DFT results

Compound  Symmetry  Case  experimental value  Theory  Remark  Result
L10 PtZn  P4/mmm  -  a = 2.864, c = 3.51 Å (diffraction)  DFT (PBE)  -  lattice constant a 2.875 Å; lattice constant c 3.538 Å
hexagonal YAuZn<sub>4</sub> (11-20) surface  P6/mmm, no. 191  film 4.4 angstroms in thickness  -  r2SCAN+rVV10  doubtful  density of states within about 0.2 eV of the Fermi level 0.585 states/eV per atom
W2Mo2SeTe7  Pm  Bi substituting for Te (site 5 of 7), 1 in 14  -  r2SCAN+D3(BJ)  -  lattice constant a 6.234 Å; lattice constant b 3.463 Å; lattice constant c 13.91 Å; mean distance from the doped site to its 3 nearest neighbours 2.836 Å; change in volume per atom -1.125 %
monoclinic CdPb<sub>3</sub>Sn<sub>2</sub>S<sub>6</sub>  Pm, no. 6  -  -  DFT (PBE)  doubtful: the gap is so narrow that the bands may be inverted  mean electron effective mass 0.16 electron masses
YTaO4  I-4m2  -  YTaO4 (P2/c): volume = 12.25 Å³/atom (diffraction)  DFT (PBE)  -  volume 15.0 Å³ per atom
AgCuGeSe3  Cm  (010) surface, 4.1 Å film  -  DFT (PBE)  -  surface energy 0.19 J/m²
orthorhombic CoNiAs<sub>2</sub> (001) surface  Pnnm, no. 58  film 12.7 angstroms in thickness  -  DFT (PBE)  -  work function 5.01 eV
trigonal In<sub>3</sub>Sb<sub>2</sub>As  P3m1, no. 156  -  -  DFT (PBE)  -  lattice constant a 4.591 Å; lattice constant c 11.24 Å; density 5.365 g/cm³; mean distance to the nearest neighbour 2.774 Å; mean distance from Sb to its 4 nearest neighbours 2.847 Å
monoclinic SnGe<sub>2</sub>O<sub>6</sub>  C2, no. 5  -  -  PBEsol0  -  calculated band gap 5.06 eV
TiSb2  I4/mcm  (101) surface, 10.8 Å film  -  DFT (PBE)  -  work function 4.18 eV
tetragonal Pd<sub>4</sub>S (100) surface  P-42<sub>1</sub>c, no. 114  film 10.2 angstroms in thickness  -  r2SCAN meta-GGA  -  surface energy 1.46 J/m²
BaSi2  Pnma  Ga substituting for Si (site 3 of 3), 1 in 16  -  DFT (PBEsol)  doubtful  net spin moment of the cell 0.220 μB; largest spin moment on one atom 0.020 μB